Simulation summary

low quartz (SiO2) / SevenNet-l3i5 (machine-learned potential) / incompressibility 31 GPa [expt.: bulk modulus = 38.3 GPa (single crystal, Hill average of measured single-crystal constants)]
orthorhombic MoWNbSi6 in Fmm2 / r2SCAN / V/N 13.8 Å³/atom
orthorhombic Zn2SSe in Amm2 / revPBE (remark: doubtful: it includes the strain energy of another functional's geometry) / E_form -0.42 eV atom⁻¹
Pb2SSe in Pmm2 / GLLB-SC (remark: doubtful) / electron effective mass 0.19 m_0
tetragonal AuCsI3 / MACE-MPA-0+D3(BJ) (machine-learned potential) / V/N 41.5 Å³/atom [expt.: volume = 41.49 Å³/atom (297 K, diffraction)]
cubic AuCuPt2 in Fm-3m / LDA / electronic DOS in a window of about ±0.2 eV centered on the Fermi energy 0.912 states/eV per atom / ⟨v_F⟩ 3.196 10⁵ m/s
zinc-blende SiGe / PET-OMat-S (machine-learned potential) / ΔE relative to R3m 5.00 meV atom⁻¹
AgC12, sheet / PBEsol (remark: doubtful) / work function Φ 4.22 eV
trigonal AlGaInN3 in P3m1, at 1.5 GPa / PBE / V/N 12.6 Å³/atom
tetragonal Pd2Pt2Co3 in I4/mmm / PBE / calculated band-gap energy 0.00 eV
V2Fe21B6 in Fm-3m / PBE / E_form -0.25 eV atom⁻¹
rhombohedral MnO in R-3m / PBEsol / highest spin magnetic moment among all atomic sites 4.263 Bohr magnetons [expt.: ordered moment = 4.45 μB (AF rB1 (rhombohedrally distorted B1), for Mn)]
rhombohedral NiAgPBr in R3m / WC / electronic DOS in a window of about ±0.2 eV centered on the Fermi energy 0.623 states/eV per atom / ⟨v_F⟩ 2.761 10⁵ m/s
hexagonal GaInNi2O5 in P63/mmc / PBE+U / highest spin magnetic moment among all atomic sites 1.690 Bohr magnetons
KAsO2 in R-3m / MACE-MPA-0 (machine-learned potential) / single-crystal elastic constant C44 37.48 GPa / Poisson's ratio ν_H in the Hill approximation 0.260 / longitudinal sound speed in the polycrystalline material 5.829 km s⁻¹ / transverse sound velocity v_t of the polycrystalline aggregate 3.321 km s⁻¹ / elastic Debye temperature θ_D 448.6 K
trigonal Ge2As2Te5 in P-3m1, -1% biaxial strain in the (0001) plane / HSE06@PBE / calculated band-gap energy 0.55 eV